## Sc4InN5 (I4/mmm), -0.75% biaxial strain in the (001) plane
SevenNet-l3i5+D3(BJ) (machine-learned potential) results
energy relative to the unstrained cell: 1.749 meV/atom
mean in-plane stress, positive in tension: -3.313 GPa

## GaAlN2 (P3m1), uniaxial strain ε = +1% along [1-100]
PBE results
volume: 11 Å³/atom

## MnFe3 (P4/mmm), (110) biaxial strain, ε = -1%
MEAM (force field) results
energy relative to the unstrained cell: 1.575 meV/atom
mean in-plane stress, positive in tension: -2.095 GPa

## Ag2TaNbO6 (R3), (11-20) biaxial strain, ε = +1.6%
r2SCAN results
lattice constant c: 14.03 Å
density: 7.852 g/cm³
mean distance to the nearest neighbour: 2.011 Å
shortest distance from Ta to its first shell of neighbours: 1.890 Å
longest distance from Ta to its first shell of neighbours: 2.163 Å
strain normal to the (11-20) plane: -1.534 %

## ZrPtS4 (P2/m), (100) biaxial strain, ε = +1.6%
r²SCAN+D3(BJ)-ATM results
volume: 21 Å³/atom

## ZrMoCN (P-3m1), +3% (0001) biaxial strain, out-of-plane dimension fixed
PBEsol results
density of states within about 0.2 eV of the Fermi level: 0.627 states/eV per atom
energy relative to the unstrained cell: 32.92 meV/atom
mean in-plane stress, positive in tension: 14.65 GPa

## Ba2VRuO6 (Fmmm)
PBE+U results
largest spin moment on one atom: 1.080 μB

## ScAlO3 (P4/mbm)
rigid-ion Morse (force field) results
bulk modulus: 189 GPa
experimental value: ScAlO3 (GdFeO3-type perovskite, Pnma): bulk modulus = 218 GPa (isothermal, from high-pressure compression)

## Nb4CoP (P4/mcc)
MACE-MPA-0 (machine-learned potential) results
volume: 16 Å³/atom
experimental value: volume = 15.58 Å³/atom (diffraction)

## YGaAlN3 (Cm)
PBE results
shortest distance from Ga to its first shell of neighbours: 1.944 Å
longest distance from Ga to its first shell of neighbours: 2.008 Å

## Ge2Si (C2/m), P = 8 GPa
PBE results
remark: without LO-TO splitting
highest zone-center phonon frequency: 504 cm-1

## NbP (P-6m2)
PBEsol results
volume: 16 Å³/atom

## tetragonal perovskite SrRuO3 (I4/mcm), (001) biaxial strain, ε = +2.25%
PBEsol results
theoretical band gap: 0.0 eV
experimental value: unstrained SrRuO3 (phase not stated): band gap = 0 eV (metallic, no gap)

## Sc2AlGaO6 (R3), (0001) biaxial strain, ε = +3.6%
PET-OMAD-S (machine-learned potential) results
energy relative to the unstrained cell: 32.77 meV/atom
mean in-plane stress, positive in tension: 13.82 GPa

## Li3Cd (Fm-3m), uniaxial strain ε = +0.75% along [111]
LDA results
remark: doubtful: the k-mesh, or the interpolation on it, may be too coarse
density of states within about 0.2 eV of the Fermi level: 0.447 states/eV per atom
mean Fermi velocity: 7.736 10⁵ m/s

## InGaS2, 2D sheet
PBE results
mean electron effective mass: 0.22 m_e